DFT results

According to r²SCAN+U+rVV10, copper vanadium fluoride (CuV₂F₁₂) (space group P-1, No. 2) has a shear modulus of elasticity of 16 GPa and a Young's modulus E of 39 GPa.
According to DFT-r2SCAN, a neutral Al vacancy in ZrAl8C7 (space group R-3m) (Al-rich) has a ΔE_f of 4.5 eV.
According to DFT-HSE06, AlZnON (space group R32, No. 155) has a theoretical lowest direct bandgap of 3.51 eV.
According to DFT-r2SCAN, Ti₄SiBi₂ (space group I4/mcm, No. 140) has a volume of 20 Å³/atom.
According to DFT-r2SCAN, Ni26Pt5AuGe29Si2B (space group Pm) has a heat of formation of -0.3 eV per atom.
At the DFT-HSE06 level, Ga₂₇As₂₅N₂ (space group P1, No. 1) shows a theoretical band-gap energy (incl. SOC) of 0.76 eV.
According to r²SCAN+U+rVV10, AlNi₄Mg₁₂Ca₂LiO₂₀ (space group P-1, No. 2) has a shear modulus of elasticity of 122 GPa and a Young's modulus E of 295 GPa.
At the DFT-PBEsol level, intermetallic HfZn (1 1 2) (space group Cmcm, No. 63) shows an E_vac − E_F of 4.1 eV.
At the DFT-r2SCAN level, Ti₁₂Li₆Na₂B₃₂Cl (space group R-3m, No. 166) shows a magnetic moment per atom of 0.0 μB per atom.
At the DFT-r2SCAN level, lutetium yttrium oxide (LuYO₂) (space group R-3m, No. 166) shows a crystallographic density D_x of 7.01 g/cm^3, an energy above the convex hull of competing phases of 64 meV per atom, a cohesive energy of 6.69 eV per atom and a DOS at E_F of 0.13 per eV per atom.
At the QSGW level, Sn₂TeI₂ (space group R-3m, No. 166) shows a theoretical band gap of 1.6 eV.
According to r²SCAN+rVV10, marcasite-type OsAs₂ has a volume of 17 Å³/atom. Measurements on it find a volume of 16.66 Å³/atom (298 K, diffraction).
According to a search for surface states (r²SCAN), Ga₂Ge₂O₇ (space group P2₁/c, No. 14) has a theoretical energy range of the band gap covered by surface states of 0.30 eV, a theoretical in-gap extent of occupied surface states above the bulk VBM of 0.30 eV and a theoretical extension of empty surface states into the gap from the conduction band edge of 0.00 eV.
According to DFT-r2SCAN, yttrium nickel germanide (YNi₄Ge) (space group Cccm, No. 66) has a heat of formation of -0.5 eV per atom.
According to r²SCAN+rVV10, sodium scandium iridium telluride (Na₃ScIr₂Te₆) (space group C2/m, No. 12) has a volume of 26 Å³/atom.
At the DFT-r2SCAN level, ordered In₀.₆₂₅Ga₀.₃₇₅N (space group P-4, No. 81) shows a hydrogenic donor ionization energy E_D of 5.6 meV, an effective donor Bohr radius a_D of 100.6 angstrom and a static relative permittivity ε_r screening a point charge of 12.9.
According to DFT-r2SCAN, the (102) surface of Hf9Ta7N24 (space group Pm) has a γ_surf of 1.9 J/m^2.
At the DFT-HSE06 level, lead gallium oxide (PbGa₂O₄) (space group Ama2, No. 40) shows a theoretical lowest direct bandgap of 4.48 eV, a theoretical band-gap energy (incl. SOC) of 4.18 eV, a crystallographic density D_x of 6.40 g/cm^3 and an energy above the convex hull of competing phases of 11 meV per atom.
At the r²SCAN+rVV10 level, Hg2(S2)(SO4) (space group P21/m) shows a heat of formation of -0.9 eV per atom.
At the r²SCAN+rVV10 level, InZn₈Na₆RbF₂₄ (space group R3, No. 146) shows a shear modulus of elasticity of 34 GPa and a Young's modulus E of 90 GPa.
According to DFT-r2SCAN, hafnium niobium carbide (HfNb₂C₃) (space group Immm, No. 71) has a crystallographic density D_x of 9.54 g/cm^3, an energy above the convex hull of competing phases of 6 meV per atom, a cohesive energy of 7.81 eV per atom and a DOS at E_F of 0.29 per eV per atom.
According to DFT-HSE06, calcium hydride (space group P4₂/mnm, No. 136) has a heat of formation of -0.5 eV per atom. Experimentally, CaH2 (Pnma) has a formation enthalpy of -189 kJ/mol (298.15 K).
According to DFT-PBEsol, intermetallic HfRe (space group Pm-3m, No. 221) has a crystallographic density D_x of 17.79 g/cm^3, an energy above the convex hull of competing phases of 9 meV per atom and a DOS at E_F of 0.62 per eV per atom.
At the DFT-r2SCAN level, barium copper nitride (BaCuN) (space group C2/c, No. 15) shows a shear modulus of elasticity of 23 GPa and a Young's modulus E of 60 GPa.
According to r²SCAN+rVV10, intermetallic CsLi₂Zn₁₀Al₃ (space group P-62m, No. 189) has a magnetic moment per atom of 0.0 μB per atom.
According to r²SCAN+rVV10, the (110) surface of InGaSb2 (space group I-42d) has an ionization energy of 4.7 eV.
According to DFT-r2SCAN, Ti7V2B6C5 (space group Cmmm) has a magnetic moment per atom of 0.0 μB per atom.
At the a learned potential, on a structure that the potential relaxed and DFT didn't level, Ba₄CaGe₂Bi (space group I4/mcm, No. 140) shows a MLIP-relaxed volume (no DFT relaxation) of 37.12 Å³/atom, an energy of formation ΔE_f from a machine-learned interatomic potential at the geometry optimized with that potential rather than DFT of -0.764 eV per atom and a MLP-predicted formation energy with respect to competing phases for a structure relaxed by the MLP only, without DFT of 39 meV per atom.
According to DFT-r2SCAN, Hf₉C₂N₈ (space group P-1, No. 2) has a bulk elastic modulus of 249 GPa.
According to DFT-r2SCAN, Ac₆RbP₅Te₂ (space group R-3m, No. 166) has a volume of 34 Å³/atom.
At the DFT-r2SCAN level, ordered Mg₀.₂Zn₀.₈S (space group P3m1, No. 156) shows a shear modulus of elasticity of 31 GPa and a Young's modulus E of 81 GPa.
At the the study of a defect (r²SCAN, against HSE06's band edges) level, magnesium incorporated on the boron sublattice (MgB) in BeB₄ON₄ (space group R3m, No. 160) shows an energy of formation of the defect with the Fermi energy at the gap centre, in the growth limit that favours it of 1.65 eV.